Simulation summary

Task: estimate the r2SCAN result for K$_{2}$Cr$_{9}$O$_{19}$ in No. 12.
Answer: calculated gap between filled and empty bands at the mesh's k-points, which can be wider than the band gap (0 if under 0.1 eV) 0.00 eV

Q: What does PBEsol give for ordered Sn$_{0.25}$Ge$_{0.75}$S in No. 6 (under uniaxial strain of +1% in the [100] direction)?
A: The lattice constant a is 3.942 Å, the lattice constant b is 7.663 Å, the lattice constant c is 5.509 Å, the density is 4.641 g/cm³, the mean distance to the nearest neighbour is 2.552 Å and the shortest distance from Ge to its first shell of neighbours is 2.503 Å.

Q: What does PBE give for Au$_{2}$In$_{3}$Sb in No. 160 (+1% (0001) biaxial strain)?
A: The density of states within about 0.2 eV of the Fermi level is 0.368 states/eV per atom and the mean in-plane stress, positive in tension is 0.709 GPa.

Q: What does SevenNet-0 (machine-learned potential) give for Nb$_{7}$Cu$_{6}$ in No. 166?
A: The shear modulus (Hill average) is 40.97 GPa, the Young's modulus (Hill average) is 113.7 GPa, the elastic constant C11 is 209.2 GPa, the elastic constant C12 is 143.2 GPa, the elastic constant C13 is 131.0 GPa and the elastic constant C33 is 306.4 GPa.

Q: What does HSE06@PBE give for cubic K$_{2}$ReBr$_{6}$ (-1% (111) biaxial strain) (remark: not the ground state)?
A: The magnetic moment is 0.33 μB per atom.

Task: estimate the PET-OMat-S (machine-learned potential) result for NiIn4AuSn4 in C2.
Answer: bulk modulus 51 GPa

Task: estimate the LDA result for BAlNP in R3m (+2% biaxial strain in the (0001) plane).
Answer: calculated band gap 0.91 eV

Task: estimate the PBEsol result for SnGeSiN$_{4}$ in No. 8 (-1% (001) biaxial strain).
Answer: volume 10.3 Å³ per atom

In experiments on Ti2O3 (R-3c), the formation enthalpy is -1520 kJ/mol, or -3.15 eV/atom (α, 298 K).
Q: What does PBE give for corundum-type Ti2O3 in R-3c?
A: The formation energy is -2.90 eV per atom.

As measured, ZnO (P63mc) has a bulk modulus of 144 GPa.
Task: estimate the Tersoff (force field) result for ZnO in F-43m.
Answer: bulk modulus 146 GPa

Q: What does PBEsol give for ordered In$_{0.5}$Sc$_{0.25}$Al$_{0.25}$N in No. 6 (+3% (100) biaxial strain)?
A: The hole mass (harmonic mean over directions) is 0.378 m_e, the energy relative to the unstrained cell is 21.86 meV/atom and the mean in-plane stress, positive in tension is 8.299 GPa.

Task: estimate the CHGNet 0.3.0 (machine-learned potential) result for MgSn$_{5}$O$_{6}$ in No. 8 (under uniaxial strain of +0.8% in the [010] direction).
Answer: energy relative to the unstrained cell 0.326 meV/atom and uniaxial stress, positive in tension 0.703 GPa

In the lab, unstrained MnCr2O4 (spinel, Fd-3m) shows a saturation moment per atom of 0.171 μB (net moment below Curie temperature, conical spiral structure).
Task: estimate the revTPSS result for MnCr2O4 in Fd-3m (on the lattice of CuCr2O4).
Answer: magnetic moment 0.15 μB per atom

Task: estimate the rev-vdW-DF2 result for ScB7N8 in Amm2.
Answer: formation energy -1.02 eV per atom

In experiments on unstrained MnO2 (rutile, P42/mnm), the ordered moment is 2.34 μB (for Mn, neutron scattering).
Q: What does r2SCAN give for MnO$_{2}$ in No. 102 (under uniaxial strain of +1% in the [110] direction)?
A: The hole mass (harmonic mean over directions) is 1.758 m_e, the largest spin moment on one atom is 2.390 μB, the energy relative to the unstrained cell is 1.310 meV/atom and the uniaxial stress, positive in tension is 4.540 GPa.

Task: estimate the PBE+D3(BJ) result for TaWMo2Se8 in Pmm2 (+3% biaxial strain in the (010) plane, other dimensions held).
Answer: energy relative to the unstrained cell 23.15 meV/atom and mean in-plane stress, positive in tension 5.898 GPa

As measured, ZrFe2 (Fd-3m) has a net moment of 1.15 μB/atom (at 4.2 K, from the saturation magnetisation, on a single crystal).
Q: What does PBEsol give for C15 ZrFe2 in Fd-3m?
A: The magnetic moment is 0.98 μB per atom.

Task: estimate the optB88-vdW result for NiCuSe$_{2}$S$_{2}$ in No. 10 (under uniaxial strain of +0.5% in the [001] direction).
Answer: density of states within about 0.2 eV of the Fermi level 0.542 states/eV per atom

Task: estimate the EAM (force field) result for Fe$_{2}$PtNi$_{9}$ in No. 123.
Answer: shear modulus (Hill average) 70.75 GPa, Young's modulus (Hill average) 187.2 GPa, elastic constant C11 228.1 GPa, elastic constant C12 150.4 GPa, elastic constant C13 154.3 GPa and elastic constant C33 211.7 GPa

Task: estimate the SCAN result for inverse perovskite Sc$_{3}$InN.
Answer: density of states within about 0.2 eV of the Fermi level 0.458 states/eV per atom

Q: What does PBEsol give for In$_{6}$P$_{5}$As in No. 21 (-2.4% (001) biaxial strain)?
A: The electron effective mass is 0.04 electron masses.

Task: estimate the PBE result for YInN2 in R-3m.
Answer: calculated smallest direct gap 1.696 eV

Q: What does PBE give for Bi2FeGaO6 in R3 (remark: doubtful)?
A: The hole mass (harmonic mean over directions) is 1.792 m_e.

In experiments on HfO2 (monoclinic, P21/c) at ambient pressure, the band gap is 5.7 eV.
Q: What does r2SCAN give for HfO$_{2}$ in No. 181 (under an applied pressure of 1 GPa) (remark: doubtful: the cell's symmetry or starting geometry may have kept it from a lower structure)?
A: The calculated band gap is 4.95 eV.